Computed values

Calculations on Al4Ni2CoRu (space group R-3m) (-1.6% biaxial strain parallel to (0001)) with LDA yield a theoretical energy gap of 0.00 eV.
Calculations on Mg2PH (space group P-6m2) (external pressure of 6 GPa) with PBEsol yield an average volume per atom of 17.4 Å³/atom.
Calculations on ordered Zr0.2Ti0.8N (space group I4/m) with r2SCAN yield a theoretical energy gap of 0.00 eV.
Calculations on O3-NaTiS2 (space group R-3m) with PBE yield a ⟨v_F⟩ of 2.538 10⁵ m/s, a largest on-site spin moment of 0.614 μ_B, an unscreened plasma energy averaged over polarisation directions of 2.243 eV, an in-plane Drude plasma frequency of 2.677 eV, a ħω_p,c of 0.871 eV and a directionally averaged resistivity–mean free path product of 28.75 10⁻¹⁶ Ω m².
With PET-MAD-S 1.6 (machine-learned potential), we obtain for 21R-carborundum (under uniaxial strain of +1.5% in the [1-100] direction, other dimensions fixed) an E_strain of 3.264 meV atom⁻¹ and a uniaxial normal stress (compression negative) of 6.660 GPa.
With PBEsol, we obtain for In5P4Sb (space group R3m) (-2% biaxial strain in the (11-20) plane) an average volume per atom of 26.5 Å³/atom.
Calculations on ordered In0.75Ga0.25P (space group Cm) with PBE yield a theoretical energy gap of 0.49 eV. Measurements on In0.75Ga0.25P (P63mc) find a band gap of 1.6 eV (nanostructure, 10 K, photoluminescence assigned to band-to-band emission).
Calculations on Ti2WZrC4 (space group R-3m) with WC yield a DOS near E_F (about ±0.2 eV) of 0.279 states/eV per atom.